First-principles data

DFT (PBEsol) predicts that ZrWN2O2 (Pc) has a formation energy of -1.82 eV per atom. DFT (PBE) gives a neutral Sb vacancy in In2GaAs2Sb (P-3m1) (under -0.8% of biaxial strain in the (0001) plane (on the ordered crystal's own axes), 24-atom cell) a mean outward shift of the defect site's first shell of neighbours of 0.073 Å and a largest shift of a host atom of 0.086 Å. PBEsol+D3 predicts that a freestanding sheet of Cl1 In1 O1 (Pmmn, orthorhombic) (2L) has a theoretical smallest direct gap of 2.713 eV. TPSS predicts that ordered Hf0.5Ti0.5C (P4/mmm, tetragonal) has a density of states within about 0.4 eV of the Fermi level of 0.158 states/eV per atom. DFT (PBE) gives Al1 Ga2 N4 Sc1 (Cm, monoclinic) a formation energy of -0.71 eV per atom. DFT (PBEsol) gives a Ga dopant on a Ge site (Ga_Ge) in C2 Ge1 Si2 Sn1 (I-4m2, tetragonal) (substitution level 1/5) a density of states within about 0.4 eV of the Fermi level of 0.224 states/eV per atom. PET-OMat-S (machine-learned potential) gives the (11-20) surface of HfMoCN (P3m1) (7.4 Å film) a surface energy of 2.46 J/m². DFT (PBEsol) gives Al1 Ga1 Hg1 O4 (R3m, rhombohedral) a volume of 11.4 Å³ per atom. r2SCAN meta-GGA gives ordered Al0.75In0.25Sb (P-43m, cubic) a formation energy of -0.25 eV per atom. vdW-DF2 predicts that a sheet of Janus SnSSe (P3m1) (1 layer) (remark: doubtful) has an electron affinity of 5.55 eV. optB88-vdW gives the (111) surface plane of delta-TiH2 (Fm-3m, cubic) (23.0 Å slab) a density of states within about 0.2 eV of the Fermi level of 0.665 states/eV per atom. GFN1-xTB (tight binding) predicts that Ge1 Hf1 N8 Si4 (Pm, monoclinic) (remark: doubtful) has a mean electron effective mass of 7.44 electron masses. r2SCAN meta-GGA predicts that the (111) surface plane of ordered Mg0.75Cd0.25 (Pm-3m, cubic) (7.5 Å slab) (remark: doubtful: it includes the strain energy of another functional's geometry) has a surface energy of 0.57 J/m². As measured, In0.5Ga0.5N (alloy, wurtzite, P63mc) has a band gap of 1.75 eV (film, 295 K, optical absorption). HSE06@PBE gives ordered In0.5Ga0.5N (Pmc21, orthorhombic) a theoretical band gap of 1.38 eV. DFT (PBEsol) gives CaZrTe3 (Pnma) a density of 5.736 g/cm³, a mean distance to the nearest neighbour of 2.913 Å, a lattice constant a of 7.823 Å, a lattice constant b of 10.64 Å, a lattice constant c of 7.154 Å and a mean distance from Zr to its 6 nearest neighbours of 2.868 Å. DFT (PBE) predicts that an In dopant on a Si site (In_Si) in Ge1 O6 Si2 (C2, monoclinic) (substitution level 1/8) has a net spin moment of the cell of 1 μB and a largest spin moment on one atom of 0.149 μB. DFT (PBEsol) predicts that a freestanding sheet of Bi1 Sc1 Se1 Te2 has a lattice constant a of 4.091 Å, a lattice constant b of 7.200 Å and a height between the outermost atoms of 7.058 Å. HSE06 hybrid DFT predicts that the (10-10) surface of HgZnS2 (P63mc) (10.2 Å film) has a theoretical smallest direct gap of 1.657 eV. r²SCAN+D3(BJ) gives a freestanding sheet of Hf1 Se8 Ti1 Zr2 (P2/m, monoclinic) (1 ML) an electron affinity of 5.35 eV. DFT (PBEsol) predicts that the (010) surface plane of ordered Cd0.5Zn0.5Se (Cm, monoclinic) (10.3 Å slab) has an electron affinity of 4.16 eV. RPBE gives Ni1 Si2 Ti1 (Pmmn, orthorhombic) a volume of 13.7 Å³ per atom. DFT (PBEsol) predicts that Cl6 Cs4 Zn1 (Im-3m, cubic) has a lattice constant a of 9.605 Å. r2SCAN meta-GGA predicts that a neutral Al monovacancy (V_Al) (6-fold site) in Al2 Ga1 In1 O6 (Cm, monoclinic) (30 atoms per supercell) has a net spin moment of the cell of 3 μB and a largest spin moment on one atom of 0.634 μB. PET-OMAD-S (machine-learned potential) gives neutral H at an interstitial site (H_i) in cubic Ti2C (C-rich case, periodic cell with 24 atoms) a formation energy of -1.21 eV. MS2 predicts that a neutral Cu monovacancy (V_Cu) in Cu1 In1 S1 Se1 (Pmm2, orthorhombic) (32-atom host supercell, chemical potentials taken from the elemental phases) (remark: doubtful: it includes the strain energy of another functional's geometry) has a formation energy of 0.25 eV. DFT (PBE) predicts that a neutral Cd monovacancy (V_Cd) in defect chalcopyrite CdGa2Te4 (35 atoms per supercell) (remark: doubtful) has a net spin moment of the cell of 0.239 μB and a largest spin moment on one atom of 0.021 μB. r2SCAN meta-GGA gives the (100) surface plane of ε-Cu3Sn (Pmmn, orthorhombic) (4.3 Å slab) a density of states within about 0.2 eV of the Fermi level of 0.488 states/eV per atom. r2SCAN meta-GGA predicts that a Pd dopant on a Ni site (Pd_Ni) in rammelsbergite (NiAs2) (Pnnm, orthorhombic) (substitution level 1/8) (remark: doubtful: the k-mesh, or the interpolation on it, may be too coarse) has a lattice constant a of 4.744 Å and a lattice constant c of 3.607 Å. In the lab, Ag0.5Au0.5 (alloy, Fm-3m) shows a formation enthalpy of -0.95 kcal/mol, or -0.0412 eV/atom (solid solution). PW91 predicts that L10 AuAg (remark: doubtful: it includes the strain energy of another functional's geometry) has a formation energy of -0.06 eV per atom. MACE-MPA-0 (machine-learned potential) gives Fe3Ni2 (R-3m) an elastic constant C44 of 52.52 GPa. Measurements on BiFeO3 (R3c) find an ordered moment of 3.8 μB (for Fe, approximate). DFT (PBEsol) gives α-BiFeO3 a largest spin moment on one atom of 3.610 μB. HSE03 predicts that a sheet of SnBiSbTe4 (R3m) (1 layer) (remark: doubtful) has an electron affinity of 4.26 eV.